We ran SevenNet-0 (machine-learned potential) on IrRu (C2/m) and found that its volume is 14 Å3/atom.
We ran PET-OMAD-S (machine-learned potential) on Na2SrPbBr6 (R3) and found that its volume is 33 Å3/atom.
When ordered HfTe₀.₅Se₀.₅S₄ (No. 2) is calculated with rVV10, the volume is 23 Å3/atom.
We ran MS-PBEl on Zr$_5$TiN$_6$ (P$\bar{6}$m2) and found that its volume is 12 Å3/atom.
We ran DFT-r2SCAN on Cs$_2$RbRhF$_6$ (R$\bar{3}$) (remark: doubtful) and found that its volume is 20 Å3/atom.
We ran MS-PBEl on Sr$_2$AgGa$_3$ (P$\bar{6}$m2) and found that its volume is 27 Å3/atom.
When InGaSSe$_2$ (Cc) (under biaxial strain of -1% in the (010) plane) is calculated with PET-MAD-S 1.6 (machine-learned potential), the volume is 26 Å3/atom.
When MgHgSn2As3P (P1) (+0.75% biaxial strain in the (001) plane) is calculated with DFT (LDA), the volume is 26 Å3/atom.
We ran B3LYP on RbNaMgO$_2$ (C2/c) (under biaxial strain of -1.5% in the (001) plane) and found that its volume is 16 Å3/atom.
We ran MS2 on KBeAs (P-6m2) and found that its volume is 23 Å3/atom.
We ran rVV10 on 1T-titanium disulfide (+2% uniaxial deformation along [11$\bar{2}$0]) and found that its volume is 20 Å3/atom. Experiment gives unstrained TiS2 (P-3m1) a volume of 18.96 Å³/atom (diffraction).
When ZnCN$_2$ (zinc cyanamide) (R$\bar{3}$m) is calculated with DFT-PBEsol, the volume is 10 Å3/atom. In the lab, ZnCN2 (I-42d) shows a volume of 13.16 Å³/atom (293 K, diffraction).
We ran DFT-PBEsol on AgAsSe (Pnma) and found that its volume is 25 Å3/atom.
When Hf5Ru3 (P4/mmm) is calculated with DFT-r2SCAN, the volume is 18 Å3/atom.
When Sb$_2$S$_2$Se (R$\bar{3}$m) (under 2 GPa pressure) is calculated with SevenNet-0+D3(BJ) (machine-learned potential), the volume is 23 Å3/atom.
We ran DFT-r2SCAN on In2TlAl2Sb5 (Imm2) (at 6 GPa) and found that its volume is 30 Å3/atom.
We ran r2SCAN+SOC on GeSiC (P3m1) (-3% uniaxial deformation along [0001]) and found that its volume is 14 Å3/atom.
We ran DFT-r2SCAN on LaCo$_2$BGe (I4mm) and found that its volume is 15 Å3/atom.
When ordered CaS$_{0.75}$Se$_{0.25}$ (P4/mmm) is calculated with DFT-PBEsol, the volume is 23 Å3/atom.
When PbS$_2$ (lead(IV) sulfide) (Pa$\bar{3}$) is calculated with BEEF-vdW, the volume is 29 Å3/atom.
When ZnAl$_2$SiN$_4$ (Pm) is calculated with PET-MAD-S 1.6+D3(BJ) (machine-learned potential), the volume is 10 Å3/atom.
We ran DFT (LDA) on MgTi$_5$Al$_2$ (Cmmm) and found that its volume is 16 Å3/atom.
When monoclinic ordered Sc₃Al₀.₅Ga₀.₅Si₂ (C2/m) (under biaxial strain of +0.8% in the (001) plane) is calculated with DFT-r2SCAN, the volume is 19 Å3/atom.
We ran PET-OMat-S (machine-learned potential) on Zn$_5$SSe$_3$Te (Imm2) and found that its volume is 24 Å3/atom.